First-principles data

HSE06 gives Fe₄GaSc in F-43m (moments at tetrahedral angles) a calculated band gap of 0.00 eV.
r2SCAN+D3(BJ) predicts that GeSSe in Ima2 (keeping the SiSSe lattice) has a calculated band gap of 1.53 eV.
HSE06 predicts that As₄BGaIn₂ in I-42m has a calculated band gap of 0.71 eV.
PBEsol+DMFT gives BaCa2CuSi2O8 in P-3m1 a calculated band gap of 5.01 eV.
HSE06 predicts that FeCo4Pt in P6/mmm (+4.5% shear strain between [0001] and [11-20]) has a calculated band gap of 0.00 eV.
HSE06 predicts that C₆Si₃Ti₂V in P3m1 (-1% [11-20] uniaxial strain) has a calculated band gap of 0.00 eV.
GGA-PBEsol gives Co₂CrNPt in P4/mmm a calculated band gap of 0.00 eV.
HSE06 gives Ba2WO5 in Pnma a calculated band gap of 4.31 eV. As measured, it has a band gap of 3.9 eV (powder, UV-vis diffuse reflectance).
r2SCANh predicts that O₃W in Pbcn (external pressure of 4 GPa) has a calculated band gap of 2.76 eV. In experiments on O3W (monoclinic) at ambient pressure, the band gap is 2.6 eV (approximate value).
HLE17 gives AlGa₄N₆P in R3 a calculated band gap of 1.96 eV.
LDA gives PtS₆Se₂Zr₃ in R-3m (-0.8% [0001] uniaxial strain) (remark: doubtful: the gap is so narrow that the bands may be crossed or inverted) a calculated band gap of 0.08 eV.
r2SCAN+D3(BJ) predicts that InMgRu in Amm2 (biaxially strained by -2.4% in the (001) plane) has a calculated band gap of 0.00 eV.
HSE06+D3(BJ) gives C₄H₃N₃ in Pc a calculated band gap of 5.49 eV.
HSE06+D3 gives C₁₀H₈N₂ in P2₁/c (+3% [001] uniaxial strain) a calculated band gap of 4.22 eV.
WC gives In2Ga3As4Sb in I-4m2 (+2% uniaxial strain along [100], other dimensions held) a calculated band gap of 0.00 eV.
HSE06@PBE predicts that beta-N₄Si₃ in P6₃/m (-1.6% [0001] uniaxial strain) has a calculated band gap of 5.97 eV. In experiments on unstrained N4Si3 (amorphous), the band gap is 5.0 eV (approximate value).